DFT results

PET-OMat-S (machine-learned potential) run on Na₄IrO₄ in I4/m, tetragonal, (001)-oriented surface, film thickness 4.8 Å finished: surface energy = 0.4 J/m2
PBE run on Pb₄GeSeTe₄ in R3m, rhombohedral, (11-20)-oriented surface, film thickness 6.6 Å finished: theoretical smallest direct gap = 0.571 eV
PBEsol run on Nb₂WCN₂ in Amm2, orthorhombic finished: lowest optical phonon at the zone centre (negative if imaginary) = 158.1 cm⁻¹
MACE-MPA-0 (machine-learned potential) run on ordered Ta₀.₅Nb₀.₅Al₃ in C2/m, monoclinic finished: lowest optical phonon at the zone centre (negative if imaginary) = 149.2 cm⁻¹
PET-OMat-S (machine-learned potential) run on Li₂HfWO₆ in R3, rhombohedral finished: elastic constant C44 = 110.2 GPa, Poisson's ratio (Hill average) = 0.211, longitudinal speed of sound in a polycrystal = 5.930 km/s, transverse speed of sound in a polycrystal = 3.588 km/s, elastic Debye temperature = 531.3 K
PBE run on InAlO₃ in R3c, rhombohedral, (11-20)-oriented surface, film thickness 5.2 Å (remark: doubtful: it includes the strain energy of another functional's geometry) finished: surface energy = 1.1 J/m2
PBE run on CaLa₃ in Pm-3m, cubic finished: theoretical band gap = 0.0 eV
LDA run on ordered In₀.₅Ga₀.₅Se in P-3m1, trigonal (remark: doubtful: it includes the strain energy of another functional's geometry) finished: energy of formation = -0.5 eV/atom
PBE run on In₂GaP₃ in I-4m2, tetragonal, (100)-oriented surface, film thickness 6.1 Å finished: ionization energy = 5.2 eV
HSE06 run on nadorite (PbSbO₂Cl), indium at the lead position (In_Pb), 1 out of 6 (remark: doubtful) finished: theoretical widest gap near the Fermi level = 1.424 eV
r2SCAN run on Rb₃As₅O₉ in P31m, trigonal, silicon at the arsenic position (Si_As) (site 1 of 2), 1 out of 10 finished: lattice constant a = 8.358 Å, lattice constant c = 5.701 Å, mean distance from the doped site to its 3 nearest neighbours = 1.641 Å, change in volume per atom = -2.564 %
PBE run on ordered Cd₀.₄Zn₀.₆Se₀.₈Te₀.₂ in Imm2, orthorhombic, (100)-oriented surface, film thickness 4.2 Å finished: ionization energy = 5.6 eV
RPBE run on ZrCuSiAs in P4/nmm, tetragonal, (100)-oriented surface, film thickness 3.6 Å finished: work function = 4.6 eV
PBEsol run on Rb₂AgInBr₃Cl₃ in Fmm2, orthorhombic finished: density = 4.145 g/cm³, mean distance to the nearest neighbour = 2.811 Å, lattice constant a = 10.30 Å, lattice constant b = 10.86 Å, lattice constant c = 10.60 Å, mean distance from Br to its 2 nearest neighbours = 2.717 Å
PBE run on Fe₂SbAsS₂ in Pc, monoclinic, (010)-oriented surface, film thickness 17.4 Å (remark: doubtful) finished: mean distance to the nearest neighbour = 2.269 Å, distance between the film's outermost nuclei = 16.42 Å, shortest distance between two atoms = 2.110 Å
PBE run on Ca3SiGe5 in R3 finished: volume = 23 Å³/atom
PET-MAD-S 1.6 (machine-learned potential) run on Ga3AlIn2N6 in P31m finished: volume = 12 Å³/atom
PET-OMat-S (machine-learned potential) run on Li₃InCo₂O₆ in C2/m, monoclinic finished: transverse speed of sound in a polycrystal = 3.209 km/s, elastic Debye temperature = 508.6 K
MACE-MPA-0 (machine-learned potential) run on TiWO₅ in Pmn2₁, orthorhombic finished: lowest optical phonon at the zone centre (negative if imaginary) = 35.92 cm⁻¹
PET-MAD-S 1.6 (machine-learned potential) run on CaMgSi in P-6m2, hexagonal, (11-20)-oriented surface, film thickness 4.6 Å finished: surface energy = 0.9 J/m2
r2SCAN run on AgCuAl in Imm2 finished: density of states within about 0.4 eV of the Fermi level = 0.222 states/eV per atom
PBE run on B20 RuSi finished: lattice constant a = 4.736 Å, density = 8.077 g/cm³, mean distance to the nearest neighbour = 2.393 Å, shortest distance between two atoms = 2.393 Å; vs experimental value: a = 4.703 Å (FeSi type), density 8.3 g/cm³ (cubic, T^4)
PBE run on Pb₂HfRuO₆ in P4/mmm, tetragonal (remark: doubtful) finished: density of states within about 0.4 eV of the Fermi level = 0.294 states/eV per atom, largest spin moment on one atom = 1.352 μB
PBEsol run on ordered In₀.₅Ga₀.₅N in P3m1, trigonal, neutral lithium interstitial (Liᵢ), biaxial ε_∥ = +1%, (0001) plane in the ordered lattice's basis, cell size 36 atoms finished: theoretical widest gap near the Fermi level = 0.304 eV, theoretical gap between filled and empty levels = 0.000 eV; vs experimental value: In0.5Ga0.5N (alloy, wurtzite, P63mc): band gap 1.75 eV (film, 295 K, optical absorption)